Simulation summary

At the HSE06 level, Ga2GeO5 [P2/m] shows a computed least direct gap of 4.31 eV.
At the r²SCAN+rVV10 level, In19Se18 [P-3m1] shows a shear modulus of 7.2 GPa and a Young's modulus of 18.7 GPa.
At the r²SCAN+rVV10 level, the (0001) surface plane of Sn5Nb16C12 [P6_3/mmc] shows a surface energy of 0.4 J/m2.
According to r2SCAN, the (110) surface plane of Al2BeGeAs4 [I-42m] has a surface energy of 0.9 J/m2.
According to r2SCAN, a neutral O vacancy defect (VO) in Al4La3SrO12 [P4/mmm] (O-rich) has a defect formation energy of 0.3 eV.
At the r2SCAN level, Zn2Pt6Ni [Amm2] shows a volume of 14 Å³/atom.
According to r2SCAN, Pt2IrNi2 [R-3m] has a shear modulus of 108 GPa and a Young's modulus of 283 GPa.
At the r2SCAN level, Pt3Ru4 [Pnma] shows a volume of 14 Å³/atom.
According to r2SCAN, the (110) surface plane of L10 ZnPd has a work function of 4.4 eV.
At the r2SCAN level, the (10-10) surface plane of Ga3V5O [P6_3/mcm] shows a surface energy of 1.9 J/m2.
At the r2SCAN level, the (111) surface plane of IrZr [Pmma] shows a surface energy of 1.8 J/m2.
According to r2SCAN, the (100) surface of AgCuSn5Te7 [P1] has a surface energy of 0.2 J/m2.
According to HSE06, ThBaAs2 [R-3m] has a net moment of 0.0 μB/atom.
At the r2SCAN level, MnLuSi2 [C2/m] (no spin) shows a volume of 16 Å³/atom.
According to r2SCAN, FeNi2 [P2/m] has a volume of 11 Å³/atom.
According to HSE06, PtMg2O4 [Cm] has a computed band gap of 2.7 eV.
According to PET-MAD, alpha-ThSi2-type LaSi2 (temperature: 1200) has a difference between the largest and the smallest expansion along the cell's axes, from 300 K to 1200 K, in dynamics under a universal potential of 12.9 10⁻⁶/K.
According to r2SCAN, BeCa2N2 [I4/mmm] has a density of 2.69 g/cm³, an energy above competing phases of -31 meV/atom and a cohesive energy of 4.65 eV/atom.
According to r2SCAN, CuCsTe [R-3] has an energy of formation of -0.7 eV/atom.
According to HSE06, chalcopyrite InCuSe2 [I-42d] has a computed band gap of 0.8 eV. Experimentally, it has a band gap of 1.02 eV (chalcopyrite).
According to r²SCAN+rVV10, Zn(OH)F [Pnma] has a volume of 9 Å³/atom. In the lab, it shows a volume of 9.38 Å³/atom (diffraction).
At the r2SCAN level, Pb4Pt3Pd [P6_3/mmc] shows a bulk modulus of 105 GPa.
According to r²SCAN+rVV10, the (31-1) surface plane of Bi4LiS7 [Cm] has a surface energy of 0.3 J/m2.
At the r2SCAN level, HgRbF3 [Pnma] shows a density of 6.24 g/cm³ and a cohesive energy of 2.92 eV/atom.